First-principles data

Ca2FeN2 in C2/m, #12; MACE-MPA-0 (machine-learned potential) (remark: not the ground state); heat of formation: -0.77 eV atom⁻¹
Ti2CuAs4 in P-4m2, #115; DFT (PBEsol); heat of formation: -0.51 eV atom⁻¹
ScNi in Pm-3m; DFT-LDA; heat of formation: -0.53 eV atom⁻¹ [expt.: formation enthalpy -89.3 kJ/mol (give or take 0.024, by direct synthesis calorimetry)]
Li3GaP2O8 in C2/m, #12; DFT (PBEsol); heat of formation: -2.32 eV atom⁻¹
Fe8Co2GaSn in I4/mmm, #139; DFT-LDA (remark: doubtful: it includes the strain energy of another functional's geometry); heat of formation: 0.11 eV atom⁻¹
SnPt2Se6 in C2/m, #12; r²SCAN+rVV10; heat of formation: -0.46 eV atom⁻¹
PtRhSi in F-43m, #216; SCAN; heat of formation: -0.99 eV atom⁻¹
Y3PtNi2 in P4/mmm; optB86b-vdW (remark: doubtful: it includes the strain energy of another functional's geometry); heat of formation: -0.68 eV atom⁻¹
VAu3 in Pm-3m, #221; SevenNet-l3i5 (machine-learned potential); heat of formation: 0.14 eV atom⁻¹
AuInPd in R-3m, #166; DFT (PBEsol); heat of formation: -0.18 eV atom⁻¹
TaB2 in Pmmn, #59; r²SCAN+SOC; heat of formation: -0.33 eV atom⁻¹ [expt.: TaB2 (hexagonal, P6/mmm): formation enthalpy -209.2 kJ/mol (298 K)]
AuAsS2 in Cm, #8; r²SCAN+D3(BJ); heat of formation: -0.03 eV atom⁻¹
Fr2TlInI6 in Fm-3m; r²SCAN+SOC; heat of formation: -1.24 eV atom⁻¹
Ba2Pd2TeSe in C2/m; GAM; heat of formation: -0.98 eV atom⁻¹
Hg5SeTe4 in R3m, #160; MS-PBEl (remark: doubtful: it includes the strain energy of another functional's geometry); heat of formation: -0.21 eV atom⁻¹
HfAgSn in P63mc; r2SCAN meta-GGA; heat of formation: -0.14 eV atom⁻¹